We ran DFT-PBE on MgZn<sub>2</sub>O<sub>3</sub> in #8 ((010) in-plane biaxial strain of +1%) and found that its V/N is 12.4 A^3/atom.
We ran DFT (r2SCAN) on Ca<sub>3</sub>Hg<sub>2</sub> in #127 and found that its V/N is 30.2 A^3/atom.
When MgHgZn<sub>2</sub>O<sub>4</sub> in #156 is calculated with DFT (LDA), the V/N is 12.5 A^3/atom.
When zinc telluride (ZnTe) (+0.8% uniaxial deformation along [001]) is calculated with RPBE, the V/N is 30.6 A^3/atom. When unstrained ZnTe (F-43m) is measured, the volume is 28.22 Å³/atom (diffraction).
When Mo<sub>3</sub>Ru<sub>3</sub>P<sub>2</sub> in #6 (at a pressure of 4 GPa) is calculated with DFT (LDA), the V/N is 13.6 A^3/atom.
When La<sub>2</sub>SSe<sub>2</sub> in #187 is calculated with DFT-PBE, the V/N is 35.1 A^3/atom.
We ran rev-vdW-DF2 on CoZrH3 in Cmcm (spins alternating (001) planes) and found that its V/N is 7.8 A^3/atom.
We ran EAM (force field) on Fe<sub>3</sub>PdPt<sub>3</sub>Ni<sub>5</sub> in #47 (remark: doubtful: it relaxed to a cell whose proportions differ from the given one's by over 8%) and found that its V/N is 12.1 A^3/atom.
When iron phosphate (FePO<sub>4</sub>) in #63 is calculated with PET-OMat-S (machine-learned potential), the V/N is 11.2 A^3/atom. When FePO4 (P3121) is measured, the volume is 13.94 Å³/atom (diffraction).
We ran GFN1-xTB (tight binding) on Ge<sub>5</sub>Sn in #119 and found that its V/N is 25.5 A^3/atom.
When GeSc<sub>2</sub>SeTe<sub>3</sub> in #44 ((100) in-plane biaxial strain of -0.75%) is calculated with PET-OMat-S (machine-learned potential), the V/N is 28.1 A^3/atom.
We ran DFT-PBE on IrNi<sub>3</sub>Ge<sub>2</sub>Si<sub>2</sub> in #6 ((001) in-plane biaxial strain of +3%) and found that its V/N is 14.0 A^3/atom.
When Fe<sub>3</sub>Co<sub>2</sub>Mn in #164 ((10-10) in-plane biaxial strain of +1%) is calculated with DFT-PBEsol, the V/N is 11.1 A^3/atom.
When Al<sub>4</sub>P<sub>2</sub>AsSb in #25 (at a pressure of 8 GPa) is calculated with revTPSS, the V/N is 21.1 A^3/atom.
We ran DFT-PBEsol on ZrNi<sub>6</sub>Si<sub>6</sub> in #191 (+0.75% uniaxial deformation along [0001]) and found that its V/N is 12.1 A^3/atom.
We ran PET-OMAD-S (machine-learned potential) on HfTi<sub>2</sub>NbSi<sub>8</sub> in #6 and found that its V/N is 14.6 A^3/atom.
We ran DFT-PBEsol on Cd<sub>5</sub>ZnS<sub>6</sub> in #146 and found that its V/N is 23.8 A^3/atom.
We ran DFT-PBE on TaNbN<sub>2</sub> in #187 ((0001) in-plane biaxial strain of -1%) and found that its V/N is 10.5 A^3/atom.
When RbMnFeF6 in C2/c is calculated with PBE+U, the V/N is 17.0 A^3/atom.
When mercury telluride (HgTe) in #154 (at a pressure of 2 GPa) is calculated with MACE-MPA-0 (machine-learned potential), the V/N is 31.0 A^3/atom. Experimentally, HgTe (F-43m) at ambient pressure has a volume of 33.70 Å³/atom (diffraction).
We ran PET-OMAD-S (machine-learned potential) on TaPbS<sub>2</sub> in #194 and found that its V/N is 21.3 A^3/atom.
We ran DFT-PBEsol on In2Te5 in I4/m and found that its V/N is 33.0 A^3/atom. Experimentally, In2Te5 (C2/c) has a volume of 35.19 Å³/atom (diffraction).
When Ti<sub>2</sub>HfCN<sub>2</sub> in #139 is calculated with MACE-MPA-0 (machine-learned potential), the V/N is 10.6 A^3/atom.
We ran DFT-PBEsol on PbSi<sub>2</sub>CGe<sub>2</sub> in #156 and found that its V/N is 18.1 A^3/atom.
We ran DFT-PBEsol on SnGe6Si3 in Cm (-1.2% uniaxial strain along [100]) and found that its V/N is 22.7 A^3/atom.
When MoW4Ge3Si7 in Cm is calculated with PET-OMat-S (machine-learned potential), the V/N is 14.2 A^3/atom.
We ran DFT (LDA) on ZnSnO<sub>2</sub> in #99 and found that its V/N is 15.8 A^3/atom.
When kalsilite (KAlSiO<sub>4</sub>) in #173 ((11-20) in-plane biaxial strain of -3%) is calculated with PET-OMAD-S (machine-learned potential), the V/N is 13.9 A^3/atom. When unstrained KAlSiO4 (P63) is measured, the volume is 14.32 Å³/atom (diffraction).
We ran EAM (force field) on B2 NiAl in Pm-3m (at 4 GPa) and found that its V/N is 11.1 A^3/atom. In experiments on NiAl (Pm-3m) at ambient pressure, the volume is 11.96 Å³/atom (diffraction).
When silicon carbide (SiC) in #186 is calculated with DFT-PBEsol, the V/N is 10.3 A^3/atom. When SiC (51-layer polytype, R3m) is measured, the volume is 10.34 Å³/atom (diffraction).
We ran rev-vdW-DF2 on WMo<sub>3</sub>S<sub>3</sub>Te<sub>5</sub> in #6 (at a pressure of 4 GPa) and found that its V/N is 21.2 A^3/atom.
We ran RPBE on SnSiGe<sub>2</sub> in #115 ((001) in-plane biaxial strain of +1%) and found that its V/N is 26.8 A^3/atom.